Calculated properties

We ran r2SCANh on RuSe2 (space group Pa-3) and found that its volume is 17.6 Å³/atom. In the lab, RuSe2 (Pa-3) shows a volume of 17.41 Å³/atom (diffraction).

We ran r2SCAN+D4 on LuFe2O4 (space group R-3m, #166) and found that its volume is 11.9 Å³/atom. When it is measured, the volume is 12.34 Å³/atom (diffraction).

We ran SCAN on CrB-type ScSi and found that its energy of formation is -0.85 eV/atom.

We ran HSE06 on francisite (BiCu3O2(SeO3)2Cl) (on the r2SCAN+U+rVV10 structure) (remark: on the structure from r²SCAN+U+rVV10) and found that its electronic permittivity is 3.98.

When mixed-valence perovskite CsAuI3 is calculated with r2SCAN+rVV10, the cohesive energy is 2.61 eV per atom.

We ran r2SCAN+D3 on hexagonal TaSi2 and found that its lattice constant a is 4.752 Å and its lattice constant c is 6.530 Å. Experimentally, it has a = 4.784, c = 6.57 Å (hexagonal).

We ran optB86b-vdW on Y-124 (Ba2YCu4O8) and found that its energy of formation is -1.85 eV/atom.

We ran r2SCAN0 on Fe3Al2Si3O12 garnet and found that its net moment is 0.20 μB/atom.

When Ba2YTaO6 (space group Fm-3m, #225) is calculated with HSE06, the energy of formation is -3.29 eV/atom.

We ran PBE0 on FeSi2 (space group Cmce, #64) and found that its lattice constant a is 9.770 Å, its lattice constant b is 7.647 Å and its lattice constant c is 7.724 Å. As measured, it has a = 9.877, b = 7.8, c = 7.832 Å (300 K, neutron powder diffraction, on the paper's own axes).

We ran r2SCAN on Bi3O4Cl (space group C2/c, #15) and found that its calculated band gap is 3.00 eV. Experiment gives Bi3O4Cl (C2/c) a band gap of 3.16 eV (powder, optical absorption edge).

When Zr2InC MAX phase (space group P63/mmc) is calculated with rVV10, the isotropic shear modulus is 81.1 GPa, the isotropic Young's modulus is 198 GPa, the isotropic Poisson's ratio is 0.219, the elastic constant C11 is 243 GPa, the elastic constant C12 is 61.7 GPa and the elastic constant C13 is 58.6 GPa.